Computed values

In the lab, undoped Ga5P4As (alloy, F-43m) shows a band gap of 2.2 eV (300 K).
Q: What does rSCAN give for Ge substituting for Ga (site 2 of 5) in Ga5P4As (space group Cm) (1 in 15)?
A: The calculated widest gap near the Fermi level is 1.538 eV and the calculated gap between filled and empty levels is 0.000 eV.

Q: What does DFT (PBEsol) give for a (11-20) slab of CoMnSn (space group No. 194) (film thickness 8.6 Å)?
A: The surface energy is 1.43 J/m2.